Calculated properties

| crystal | space group | case | functional | remark | cell volume per atom [A^3/atom] | measured |
|---|---|---|---|---|---|---|
| ZnTe | P-3m1 | - | rev-vdW-DF2 | - | 28.3 | ZnTe (F-43m): volume = 28.22 Å³/atom (diffraction) |
| AgLuZn | P-62m | - | DFT-PBEsol | - | 19.0 | - |
| LaYSbN2 | I4mm | - | vdW-DF2 | - | 23.8 | - |
| zincblende InP | - | -1.5% biaxial strain parallel to (110) | TM | - | 24.9 | unstrained InP (F-43m): volume = 25.03 Å³/atom (diffraction) |
| Ta8Co3C | P422 | - | MACE-MPA-0 (machine-learned potential) | - | 15.0 | - |
| Ag2BrI3 | Pm | - | HSE06+D3(BJ) | doubtful: it relaxed to a cell whose proportions differ from the given one's by over 8% | 30.4 | - |
| Ga2AlB2N5 | Imm2 | at 4 GPa | r²SCAN+rVV10 | - | 8.6 | - |
| KBaV2O6 | Fm-3m | - | DFT-HSE06 | - | 11.3 | - |
| CdZnGe2As4 | I-4 | - | DFT-PBEsol | - | 23.7 | - |
| Sr2IrRuFe2Si4 | C222 | - | DFT-r2SCAN | doubtful | 17.7 | - |
| Ta3VNb2Ru2 | Fmmm | - | DFT-PBEsol | - | 15.8 | - |
| In3GaSb4Se4 | Cm | - | DFT (LDA) | - | 30.9 | - |
| Al4P3As | I-42m | - | DFT-r2SCAN | - | 21.0 | - |
| MgFeO2 | P4/mmm | - | DFT-r2SCAN | - | 9.6 | - |
| AcAgOSe | P4/nmm | - | DFT-HSE06 | - | 21.3 | - |
| Mo4Cr | I4/m | - | DFT-r2SCAN | - | 14.8 | - |
| hexagonal MoTe2 | - | +2% [0001] uniaxial strain | r²SCAN+rVV10 | - | 26.1 | unstrained MoTe2 (P63/mmc): volume = 24.96 Å³/atom (diffraction) |
| MnPt5 | Cmmm | -1% biaxial strain parallel to (010) | PET-OMat-S (machine-learned potential) | - | 15.2 | - |
| ZrS2 | P63mc | +2.4% [0001] uniaxial strain | PET-OMat-S+D3(BJ) (machine-learned potential) | - | 22.5 | - |
| CsK2Br3 | P-3m1 | - | DFT-HSE06 | - | 41.0 | - |
| Pb3GeO6 | R-3 | - | MACE-MPA-0 (machine-learned potential) | - | 13.9 | - |
| Cu3Ag | I4/mmm | - | optB88-vdW | - | 13.4 | - |
| Ga2Al3As5 | Cm | - | optPBE-vdW | - | 23.9 | - |
| Y2NBi | P4/nmm | - | optB86b-vdW | - | 23.1 | - |
| Nb2OsNiSn2 | I-42d | - | DFT-r2SCAN | - | 18.9 | - |
| Be4SO3 | P-43m | - | r²SCAN+D4 | - | 8.5 | - |
| Y3ScC2 | R-3m | - | HSE12s | - | 21.7 | - |
| AgCuGa2Se4 | I-4 | 6 GPa | DFT-HSE06 | - | 21.8 | - |
| Ge4C | C2/m | - | GFN1-xTB (tight binding) | - | 19.3 | - |
| 2H-TaS2 | - | +3% [11-20] uniaxial strain | rVV10 | - | 20.1 | unstrained TaS2 (P63/mmc): volume = 19.18 Å³/atom (diffraction) |
| Ag2PbCdCl6 | R3 | - | DFT-r2SCAN | - | 26.0 | - |
| PtIr | Pmmn | - | DFT-r2SCAN | - | 14.7 | - |